{"compound": "AuCd5", "space_group": "P-62m, #189", "system": "no spin", "method": "r²SCAN", "volume [Å³/atom]": 20.1}
{"compound": "Ir4Zn3Si", "space_group": "I4/mmm, #139", "method": "r²SCAN", "volume [Å³/atom]": 13.3}
{"compound": "PbGa2O4", "space_group": "Ama2, #40", "lab value": "volume = 15.07 Å³/atom (diffraction)", "method": "r²SCAN", "volume [Å³/atom]": 15.2}
{"compound": "Zn3BeSe4", "space_group": "I-42m, #121", "method": "r²SCAN+rVV10", "volume [Å³/atom]": 20.9}
{"compound": "Zr2SiAsSe2", "space_group": "P-4m2, #115", "method": "r²SCAN+rVV10", "volume [Å³/atom]": 19.0}
{"compound": "Sr3B6O11F2", "space_group": "P21", "lab value": "volume = 11.08 Å³/atom (293 K, diffraction)", "method": "r²SCAN", "volume [Å³/atom]": 11.0}
{"compound": "CdTe2", "space_group": "Pa-3, #205", "method": "r²SCAN+rVV10", "volume [Å³/atom]": 30.8}
{"compound": "ThAsSe", "space_group": "P4/nmm, #129", "method": "r²SCAN", "volume [Å³/atom]": 24.4}
{"compound": "SrTi2Nb2O6", "space_group": "P4/mmm, #123", "method": "r²SCAN", "volume [Å³/atom]": 12.2}
{"compound": "rock salt PbTe", "lab value": "volume = 29.18 Å³/atom (diffraction)", "method": "vdW-DF-cx", "volume [Å³/atom]": 33.8}
{"compound": "Ba2ZnN2", "space_group": "I4/mmm, #139", "lab value": "volume = 22.51 Å³/atom (diffraction)", "method": "r²SCANh", "volume [Å³/atom]": 22.4}
{"compound": "LiSc8In23", "space_group": "P4/mmm", "method": "r²SCAN", "volume [Å³/atom]": 22.3}
{"compound": "Fe15CoP64", "space_group": "C2, #5", "method": "r²SCAN", "volume [Å³/atom]": 14.1}
{"compound": "As2TeSe2", "space_group": "P21/c, #14", "method": "r²SCAN+rVV10", "volume [Å³/atom]": 27.8}
{"compound": "Fe3Sb2O4Br4", "space_group": "Cmce", "lab value": "volume = 21.85 Å³/atom (293 K, diffraction)", "method": "r²SCAN+U+rVV10", "volume [Å³/atom]": 21.7}
{"compound": "Mg2Ga5", "space_group": "I4/mmm, #139", "method": "r²SCAN", "volume [Å³/atom]": 18.5}